## Ag2CdGeTe4 in I-42m, -4.5% uniaxial strain along [100], other dimensions held
HSE06 results
calculated band gap: 0.55 eV

## C12H12As2S2 in P-1, #2, at 3 GPa
HSE12s results
calculated band gap: 2.00 eV

## Sr2CuFeO3Se in P4/nmm
PBEsol results
remark: doubtful: a reported test of magnetic order or of stability may not show what is said of it
net moment: 0.53 μB/atom

## O6 Th2 Zr1 in P-3m1, #164
MACE-MPA-0 (machine-learned potential) results
lowest optical phonon at the zone centre (negative if imaginary): -72.82 cm⁻¹

## C4H5BrN2O in P-1, at 2 GPa
PET-OMat-S+D3(BJ) (machine-learned potential) results
volume: 9.6 Å³/atom
experimental value: C4H5BrN2O (P-1) at ambient pressure: volume = 11.53 Å³/atom (293 K, diffraction)

## Sr2CuPd3P4 in P-4m2, +3% biaxial strain in the (001) plane, other dimensions held
revTPSS results
calculated band gap: 0.00 eV

## Fe1 Ni3 Pd1 Ti3 in P4mm, #99, same cell size and shape as Mn3FePdNi3
r2SCAN results
density of states within about 0.2 eV of the Fermi level: 0.962 states/eV per atom
spin polarisation near the Fermi level: -7.48 %
largest spin moment on one atom: 3.243 μB

## As2 Ce1 Ru2 in I4/mmm, #139, -1% biaxial strain parallel to (001)
PBEsol results
volume: 17.4 Å³/atom

## Cu4 Pt3 in R3m, #160
PBEsol results
energy of formation: -0.07 eV/atom

## PbCd2HgSe4 in Ama2
PET-OMat-S (machine-learned potential) results
volume: 32.7 Å³/atom

## Ca1 Cl4 Pb1 in C2/m, #12
r2SCAN-L results
remark: doubtful
hole mass (harmonic mean over directions): 1.031 m_e

## CoPtRh3Al3 in P4mm
WC results
remark: doubtful
density of states within about 0.2 eV of the Fermi level: 0.723 states/eV per atom

## Mo1 Pt14 V1 in Imm2, #44
PBEsol results
density of states within about 0.4 eV of the Fermi level: 1.273 states/eV per atom

## Cd2Pb3S3Se2 in R-3m
PBEsol results
volume: 24.2 Å³/atom

## Heusler TiRu2Ga in Fm-3m
PBEsol results
elastic constant C44: 112.9 GPa
Poisson's ratio (Hill average): 0.317
longitudinal speed of sound in a polycrystal: 6.153 km/s
transverse speed of sound in a polycrystal: 3.183 km/s
elastic Debye temperature: 443.2 K

## C3 Lu2 Mo2 in C2/m, #12, +1.5% biaxial strain parallel to (001)
PBEsol results
volume: 14.0 Å³/atom

## Mo1 N4 Zr4 in I4/m, #87, -0.75% biaxial strain parallel to (001)
r2SCAN results
density of states within about 0.2 eV of the Fermi level: 0.189 states/eV per atom
energy relative to the unstrained cell: 2.820 meV/atom
mean in-plane stress, positive in tension: -4.636 GPa

## K2NiF4-type Ca2GeO4, -0.75% biaxial strain parallel to (001)
HSE06 results
mean electron mass: 0.41 m_e

## C3 In3 Sc1 in P63/mmc, #194
optB86b-vdW results
remark: doubtful: it includes the strain energy of another functional's geometry
energy of formation: 0.51 eV/atom

## Ba1 Cu2 Mg1 P2 in P-3m1, #164
HSE06 results
remark: doubtful: it includes the strain energy of another functional's geometry
energy of formation: -0.70 eV/atom

## O1 Pb3 Sn1 in Pm-3m, #221
LDA results
density of states within about 0.2 eV of the Fermi level: 0.219 states/eV per atom

## Cs1 H1 P1 in P1, #1
BEEF-vdW results
energy of formation: -0.36 eV/atom

## Ce2 Hf1 N2 S2 in I4/mmm, #139
PBEsol+SOC results
calculated band gap: 0.00 eV

## Nb2 S8 V1 W1 in Pmm2, #25
LDA results
remark: doubtful: it includes the strain energy of another functional's geometry
energy of formation: -1.12 eV/atom